First-principles data

Q: What does DFT (r2SCAN) give for MoReO₆ (P4/mbm)?
A: The density is 5.907 g/cm3, the average nearest-neighbor distance is 1.880 Å, the a is 5.300 Å, the cell length c is 7.569 Å and the average of the 6 shortest interatomic distances from the Re site is 1.876 Å.

Q: What does MACE-MPA-0 (machine-learned potential) give for L12 MnPt3 (Pm-3m)?
A: The shear modulus (VRH average) is 91.05 GPa, the E_VRH is 242.6 GPa, the elastic tensor component C11 is 328.1 GPa, the elastic tensor component C12 is 197.6 GPa, the elastic tensor component C44 is 113.8 GPa and the ν_VRH is 0.332.

Q: What does MACE-MPA-0 (machine-learned potential) give for a freestanding sheet of PtHf₂S₅Se (-1% uniaxial strain in its plane, at right angles to a shortest lattice vector)?
A: The strain energy is 0.540 meV per atom and the uniaxial membrane stress (negative in compression) is -0.450 N/m.

Task: estimate the DFT (PBEsol) result for GeSiS₄ (I4̄) (+2% biaxial strain in the (001) plane).
Answer: computed band gap E_g 2.37 eV

Q: What does DFT (r2SCAN) give for SnCuTlN₂ (P4̄m2)?
A: The average DOS within approximately ±0.2 eV of the Fermi level is 0.247 states/eV per atom.

Task: estimate the PBE+D3 result for PbGeC₂ (P4̄m2) (+2% uniaxial strain along [110], other dimensions held).
Answer: computed band gap E_g 0.92 eV

Task: estimate the HSE06@PBE result for SnSi₅C₆ (P3m1).
Answer: computed minimum direct band gap 3.374 eV

Q: What does MACE-MPA-0 (machine-learned potential) give for Sn₂ZnCuO₆ (R3)?
A: The formation energy per atom is -1.45 eV per atom.

Task: estimate the rev-vdW-DF2 result for HfSSe (C2/m).
Answer: minimum optical phonon frequency ω_min at the Γ point (imaginary modes negative) 56.32 cm^-1

Q: What does hybrid DFT (HSE06) give for PbSn₂SeTe₂ (P3m1)?
A: The computed minimum direct band gap is 0.513 eV.

Task: estimate the LAK result for Ti3GeO8 (P2).
Answer: formation energy per atom -3.00 eV per atom

Q: What does GFN1-xTB (tight binding) give for gallium nitride (P6₃/mmc)?
A: The volume per atom is 11.3 Å^3/atom.
Measurements on GaN (P63mc) find a volume of 11.52 Å³/atom (diffraction).